When a neutral silver interstitial (Ag_i) in Ag11CuSn3Sb (Pmm2, no. 25) (32-atom cell, chemical potentials of the pure elements) is calculated with SevenNet-l3i5 (machine-learned potential), the E_form is 1.07 eV.
When K3HSe2O8 (C2/m, no. 12) is calculated with HISS, the theoretical bandgap is 7.07 eV.
We ran r2SCAN on manganese incorporated on the copper sublattice (Mn_Cu) in Ba2ThCu2S5 (C2/m, no. 12) (1 in every 6 substituted) and found that its total spin magnetic moment of the cell is 4 Bohr magnetons and its largest atomic spin magnetic moment is 3.959 Bohr magnetons.
When P substituting for Se (site 2 of 2) in MgZnSe2 (Pmc21) (1 in 16) is calculated with r2SCAN, the total spin magnetic moment of the cell is 1 Bohr magnetons and the largest atomic spin magnetic moment is 0.389 Bohr magnetons.
When Zr3Ga3Al (C2/m, no. 12) is calculated with PET-MAD-S 1.6 (machine-learned potential), the mean atomic volume is 18.6 Å^3/atom.
We ran SCAN+rVV10 on antimony incorporated on the sulfur sublattice (Sb_S) in 1T-NbS2 (P-3m1, no. 164) (1 in every 18 substituted) (remark: doubtful: it includes the strain energy of another functional's geometry) and found that its energy of substitution is 2.01 eV.
We ran PBEsol on RbSbS2 (P-1, no. 2) (remark: doubtful) and found that its CBM effective mass is 0.76 m_0.
In experiments on Mn3Sn (P63/mmc), the ordered moment is 3 μB (for Mn, by neutron diffraction). When Mn3Sn (P63/mmc) is calculated with PBEsol, the DOS within ~0.4 eV of E_F is 1.248 states/eV per atom, the spin polarization near E_F is 30.04 % and the largest atomic spin magnetic moment is 1.658 Bohr magnetons.